Within MACE-MPA-0+D3(BJ) (machine-learned potential), W2S3Se (P-6m2) (P-6m2 order with 20% unlike pairs) is found to have an energy relative to the P3m1 order of 1.310 meV/atom. ordered FeNi2Ge0.5Si0.5 (No. 123) (biaxially strained by +1% in the (001) plane) was studied in LDA, where its lattice constant a equals 3.536 Å, its lattice constant c equals 6.840 Å, its density equals 8.685 g/cm³, its mean distance to the nearest neighbour equals 2.445 Å, its shortest distance from Fe to its first shell of neighbours equals 2.430 Å and its longest distance from Fe to its first shell of neighbours equals 2.500 Å. Sc4VN5 (No. 166) was studied in MACE-MPA-0 (machine-learned potential), where its lowest optical phonon at the zone centre (negative if imaginary) equals 90.49 cm⁻¹. Within HSE06, an atomically thin sheet of GeSb2SeTe3 (ε_xx = +1%, other strain components zero, x ∥ shortest lattice vector) (remark: doubtful: the step to a band edge, which was taken from another method's bands, may not hold here) is found to have a calculated band gap of 0.52 eV. Within EAM (force field), γ-TiAl (P4/mmm) (remark: without LO-TO splitting) is found to have a top optical phonon of 288 cm⁻¹. Within PBE+D3(BJ), W2MoVS8 (No. 25) (biaxially strained by -1% in the (010) plane) is found to have a calculated band gap of 0.00 eV. ordered Zr0.5Ti0.5Si (No. 31) was studied in PBEsol, where its density of states within about 0.2 eV of the Fermi level equals 0.310 states/eV per atom. ordered Hf0.5Ti0.5O2 (No. 119) (biaxially strained by -2.4% in the (001) plane) was studied in MACE-MPA-0 (machine-learned potential), where its lowest optical phonon at the zone centre (negative if imaginary) equals -56.61 cm⁻¹. Within PBE, CoPd (No. 156) (ferromagnetically ordered) is found to have a net moment of 1.08 μB per atom. Measurements on CoPd (alloy, Fm-3m) find a saturation moment per atom of 1.165 μB (magnetic induction). Within PBEsol, Rb2Cu3S4 (No. 69) is found to have a volume of 23.2 Å³ per atom. CaCdAsBr (Pmm2) was studied in revPBE+D3(BJ), where its calculated band gap equals 1.18 eV. rock-salt SiC (Fm-3m) was studied in r2SCAN, where its volume equals 8.2 Å³ per atom. When SiC (R3m) is measured, the volume is 10.33 Å³/atom (diffraction). Within PBE, IrPtO4 (Pmmm) (-1.5% biaxial strain in the (001) plane) is found to have a density of states within about 0.4 eV of the Fermi level of 0.485 states/eV per atom, an energy relative to the unstrained cell of 9.842 meV/atom and a mean in-plane stress, positive in tension of -9.514 GPa. SbVP2Cl2 (No. 187) (lattice parameters set to SbVP2Br2 values) was studied in LDA, where its density of states within about 0.2 eV of the Fermi level equals 0.551 states/eV per atom and its largest spin moment on one atom equals 0.001 μB. In2Cu (Fm-3m) was studied in PBE, where its lowest optical phonon at the zone centre (negative if imaginary) equals 118.5 cm⁻¹. Within HSE06, an atomically thin sheet of InBCO (remark: doubtful) is found to have an ionization potential of 8.26 eV. CsAg3O2 (No. 164) was studied in PBEsol, where its mean electron mass equals 1.33 electron masses. MoCrSi2 (P21) was studied in r2SCAN, where its density of states within about 0.2 eV of the Fermi level equals 0.810 states/eV per atom. CdI2-type HfSe2 (+3% (0001) biaxial strain, out-of-plane dimension fixed) was studied in GW (G₀W₀@PBEsol), where its calculated band gap equals 1.11 eV. In the lab, unstrained HfSe2 (1T octahedral layered, P-3m1) shows a band gap of 1.13 eV. Within revPBE, ordered InGa0.5Al0.5O3 (No. 146) (-1% [0001] uniaxial strain) is found to have a mean electron mass of 0.24 electron masses. Within r2SCAN, YScGaN3 (No. 156) is found to have an elastic constant C13 of 95.78 GPa, an elastic constant C33 of 396.8 GPa, an elastic constant C44 of 83.54 GPa, a Poisson's ratio (Hill average) of 0.323, a longitudinal speed of sound in a polycrystal of 7.224 km/s and a transverse speed of sound in a polycrystal of 3.693 km/s. NdRh3C (No. 221) was studied in revPBE (remark: doubtful), where its density of states within about 0.2 eV of the Fermi level equals 0.175 states/eV per atom. Within PBE, Ga5AsSb4 (Imm2) (+0.75% uniaxial strain along [100]) is found to have a volume of 28.8 Å³ per atom. Within LDA, 3R-WS2 (R3m) is found to have a lowest optical phonon at the zone centre (negative if imaginary) of 300.3 cm⁻¹. Within r2SCAN, CaBe2As2 (No. 164) (ε = +2% along [0001], all other strain components zero) is found to have a calculated smallest direct gap of 1.521 eV. Within PBEsol, OsTcO6 (No. 123) (under 8 GPa pressure) is found to have a volume of 12.5 Å³ per atom. cubic ReO3 (Pm-3m) was studied in WC, where its volume equals 13.3 Å³ per atom. Experimentally, it has a volume of 13.02 Å³/atom (diffraction). Within PET-OMat-S (machine-learned potential), ordered Si0.5Ge0.5 (No. 194) (+1.2% [11-20] uniaxial strain) is found to have a lowest optical phonon at the zone centre (negative if imaginary) of 64.36 cm⁻¹. Within PBEsol, Sn2Cu5Te7 (No. 5) (-3% [001] uniaxial strain) is found to have a longest distance from Cu to its first shell of neighbours of 2.538 Å and a mean transverse strain of 1.148 %. Within PBEsol, a sheet of Hf2TaS2Se4 is found to have a calculated band gap of 0.00 eV. Within PBE, LaAgSeTe (No. 14) is found to have a lowest optical phonon at the zone centre (negative if imaginary) of 40.05 cm⁻¹. Within LDA, ordered Ga0.5Al0.5P (No. 115) is found to have a density of 3.307 g/cm³, a mean distance to the nearest neighbour of 2.346 Å, a lattice constant a of 3.835 Å, a lattice constant c of 5.417 Å and a mean distance from the P site to its 4 nearest neighbours of 2.348 Å.